Calculations on BaSbBr in Fdd2 with PBEsol yield a formation energy from the elements of -1.03 eV/atom.
With PBE, we obtain for SnGeSi4O12 in C2 (+1% biaxial strain in the (001) plane) a calculated band-gap energy of 3.64 eV.
Calculations on LiBi in P4/mmm (P = 2 GPa) with PBEsol (remark: without LO-TO splitting) yield a maximum zone-center phonon frequency (no LO-TO splitting) of 294 cm^-1.
Calculations on MnFeGa4O8 in F-43m (under uniaxial strain of -2.4% in the [110] direction) with PBEsol (remark: not the ground state; doubtful) yield a DOS within ~0.4 eV of EF of 0.207 states/eV per atom and a DOS spin polarization near EF of -95.59 %.
Calculations on ZrNb3N4 in R-3m (P = 2 GPa) with SCAN (remark: doubtful) yield a DOS within ~0.2 eV of EF of 0.440 states/eV per atom.
With GFN1-xTB (tight binding), we obtain for ZrS2 in P42/nmc a relative energy vs. the Fm-3m polymorph of -31.56 meV/atom.
With PET-OMat-S+D3(BJ) (machine-learned potential), we obtain for In4P2AsSb in Pm a ΘD (elastic) of 237.8 K.
With RPBE, we obtain for Ru2PtNi in P4/mmm a C13 of 201.7 GPa, a C33 of 346.4 GPa, a C44 of 166.2 GPa, a Poisson's ratio (Voigt–Reuss–Hill average) of 0.295, a longitudinal sound speed in the polycrystalline material of 5.527 km s⁻¹ and a polycrystalline shear wave velocity of 2.979 km s⁻¹.
Calculations on NaTiNBr in R3m with revPBE yield a calculated band-gap energy of 0.00 eV.
Calculations on ordered Mg0.5Zn0.5Se in P3m1 with PBE yield a formation energy from the elements of -0.97 eV/atom.
Calculations on MnFeSb in P-62m with PBEsol yield an atomic volume of 15.0 Å³ per atom.
With PBEsol, we obtain for InGaNSb in P3m1 an atomic volume of 20.0 Å³ per atom.
Calculations on hcp Zn in P63/mmc (at 4 GPa) with PBEsol yield an atomic volume of 13.6 Å³ per atom. As measured, Zn (P63/mmc) at ambient pressure has a volume of 15.21 Å³/atom (diffraction).
Calculations on CaFeSn2O6 in Amm2 (P = 8 GPa) with PBE yield a magnetic moment of 0.40 μB per atom.
With SCAN, we obtain for MoReS3Te in P3m1 a magnetic moment of 0.09 μB per atom.
Calculations on rock-salt GeS in Fm-3m with LDA yield a compression modulus of 78 GPa. When GeS (alpha-SnS type, Pnma) is measured, the bulk modulus is 40.7 GPa.
With PET-OMAD-S (machine-learned potential), we obtain for MgPbBi2 in P4/mmm (biaxial ε∥ = +1.2%, (001) plane) an E(ε) − E(0) of 1.024 meV/atom and an average in-plane normal stress (+ tensile, − compressive) of 0.488 GPa.
Calculations on double perovskite Cs2CuBiCl6 (P = 8 GPa) with PBEsol (remark: without LO-TO splitting) yield a maximum zone-center phonon frequency (no LO-TO splitting) of 359 cm^-1.
With PBE, we obtain for HfNiGe in F-43m a lowest optical phonon frequency at Γ (imaginary shown as negative) of 189.5 cm^-1.
Calculations on AlVC2 in P3m1 (biaxial ε∥ = -2%, (0001) plane) with PBEsol yield a DOS within ~0.2 eV of EF of 0.251 states/eV per atom and an average in-plane normal stress (+ tensile, − compressive) of -10.23 GPa.
Calculations on Nd2AlGaO6 in R-3 (P = 15 GPa) with PBE yield a maximum spin magnetic moment on a single atom of 2.822 Bohr magnetons.
With PBEsol, we obtain for Ta2NbN3 in R32 (biaxial ε∥ = -1.6%, (10-10) plane) a calculated band-gap energy of 0.00 eV.
With HSE06@PBE, we obtain for ordered Sr0.25Ca0.75F2 in Pm-3m (under uniaxial strain of +3% in the [111] direction) a calculated band-gap energy of 9.24 eV.
With PET-OMat-S (machine-learned potential), we obtain for Ti2TaNi2Al11 in P4mm ((100) in-plane biaxial strain of +3%, no out-of-plane cell relaxation) an E(ε) − E(0) of 20.74 meV/atom and an average in-plane normal stress (+ tensile, − compressive) of 6.810 GPa.
Calculations on HfSiO4 in P21/m with PBE (remark: without LO-TO splitting) yield a maximum zone-center phonon frequency (no LO-TO splitting) of 996 cm^-1. In the lab, HfSiO4 (I41/amd) shows a highest zone-centre phonon of 1022 cm⁻¹ (powder, Raman spectroscopy).
With PBE, we obtain for 10H-ZnS (P = 4.5 GPa) an atomic volume of 19.0 Å³ per atom. Measurements on ZnS (10-layer polytype, P63mc) at ambient pressure find a volume of 19.76 Å³/atom (diffraction).
Calculations on Zn2CdO3 in Cmc21 (biaxial ε∥ = +3%, (001) plane) with PBE yield a longest O bond length in the first coordination shell of 2.291 Å and a strain perpendicular to the (001) plane of -3.610 %.
With GFN1-xTB (tight binding), we obtain for ordered Sn0.5Ge0.5 in P63/mmc an atomic volume of 21.4 Å³ per atom.
Calculations on CuAu-ordered GaAs0.5P0.5 with PBE (remark: doubtful) yield an average electronic part of the relative permittivity of 12.87 and a mean long-wavelength refractive index of 3.588.
Calculations on ordered Si0.5Ge0.5 in P-6m2 (biaxial ε∥ = -1.5%, (10-10) plane) with r2SCAN yield a lowest optical phonon frequency at Γ (imaginary shown as negative) of 68.69 cm^-1.
Calculations on In6Al2P7As in P3m1 with PBEsol yield a direction-averaged hole mass mh (harmonic mean) of 0.212 m0.
Calculations on BaSc2HfO6 in R32 with PBE yield a calculated band-gap energy of 2.78 eV.